Computed values

ZrNbWPd (Immm, no. 71), under uniaxial strain of -1% in the [010] direction by r2SCAN -> V/N 17.3 A^3/atom
TiV2C2 (C2/m, no. 12) by PBEsol (remark: doubtful: it relaxed to a cell whose proportions differ from the given one's by over 8%) -> V/N 10.8 A^3/atom
Ru7Cu (Fm-3m, no. 225) by OFR2 -> V/N 13.3 A^3/atom
Ca3Ga2O6 (I4/mmm, no. 139), at 3 GPa by PBEsol -> V/N 11.9 A^3/atom
MgCu2SiSe4 (Pmn21), +1.2% uniaxial strain along [010] by r²SCAN+D3(BJ)-ATM -> V/N 21.8 A^3/atom [experiment: unstrained MgCu2SiSe4 (Pmn21): volume 21.98 Å³/atom (293 K, diffraction)]
FeSi2 (iron disilicide) (P4/mmm, no. 123), under uniaxial strain of +1% in the [001] direction by HSE06 -> V/N 12.1 A^3/atom [experiment: unstrained FeSi2 (P4/mmm): volume 12.47 Å³/atom (diffraction)]
LiZn2GaCd (I-4m2) by PBEsol -> V/N 19.0 A^3/atom
Y2ScNa3O6 (C2/m, no. 12) by PBEsol -> V/N 13.0 A^3/atom
ScGa2Al2N5 (R3m, no. 160), biaxially strained by -0.5% in the (0001) plane by PBEsol -> V/N 11.5 A^3/atom
ilmenite-type MnNiO3, biaxially strained by -2% in the (0001) plane by PET-OMat-S (machine-learned potential) -> V/N 9.7 A^3/atom
LiTaO3 (lithium tantalate) (C2/m, no. 12) by r²SCAN+D3(BJ)-ATM -> V/N 11.8 A^3/atom [experiment: LiTaO3 (R3c): volume 10.57 Å³/atom (293 K, diffraction)]
Ca2SnSb2 (Immm, no. 71) by r2SCAN -> V/N 29.5 A^3/atom
InLa2 (Cmcm, no. 63) by PET-MAD-S 1.6 (machine-learned potential) (remark: doubtful: it relaxed to a cell whose proportions differ from the given one's by over 8%) -> V/N 32.0 A^3/atom
Na2BaSiSe4 (I-42m, no. 121) by PET-OMAD-S+D3(BJ) (machine-learned potential) -> V/N 26.0 A^3/atom
Zr3Pd4Bi3As (I222, no. 23) by PBEsol -> V/N 22.8 A^3/atom
In2HfN2 (R-3m, no. 166) by LDA -> V/N 16.5 A^3/atom
Hf2SnSSe5 (P3m1, no. 156), under uniaxial strain of +0.8% in the [11-20] direction by vdW-DF2 -> V/N 28.3 A^3/atom
AuLaO2 (P21/m, no. 11) by MACE-MPA-0 (machine-learned potential) -> V/N 19.6 A^3/atom
Ag2AsPN4 (I-4) by vdW-DF3-opt1 -> V/N 11.8 A^3/atom
PtTe5 (Cmmm, no. 65), at 1.5 GPa by r²SCAN+rVV10 -> V/N 28.5 A^3/atom
ScFeCo2C (P4/mmm) by SevenNet-l3i5 (machine-learned potential) -> V/N 11.2 A^3/atom
TiPd7 (Fm-3m), +3% biaxial strain in the (001) plane by r²SCAN+SOC -> V/N 15.1 A^3/atom
ZrAuSn2 (P4/mmm, no. 123) by LDA -> V/N 20.1 A^3/atom
PrSeF (P4/nmm, no. 129) by SevenNet-l3i5 (machine-learned potential) -> V/N 20.2 A^3/atom
ZrIn2Al (I-4m2, no. 119) by HSE06 -> V/N 20.8 A^3/atom
In2SeCl4 (I4/mmm, no. 139) by PET-OMat-S (machine-learned potential) -> V/N 32.6 A^3/atom
Sc3Se2Te2 (C2/m, no. 12) by r2SCAN -> V/N 26.1 A^3/atom
Ti2MoIr (Fm-3m, no. 225) by PET-OMAD-S (machine-learned potential) -> V/N 14.7 A^3/atom
half-Heusler YNiBi by PET-MAD-S 1.6 (machine-learned potential) -> V/N 22.4 A^3/atom
In7P2As3Sb2 (R3m, no. 160), under uniaxial strain of -1.5% in the [1-100] direction by HSE06 -> V/N 29.2 A^3/atom
NaCu2 (Fd-3m, no. 227) by HSE06 -> V/N 16.1 A^3/atom
Cs2KSc3Te6 (C2/m, no. 12) by PET-MAD-S 1.6 (machine-learned potential) -> V/N 35.1 A^3/atom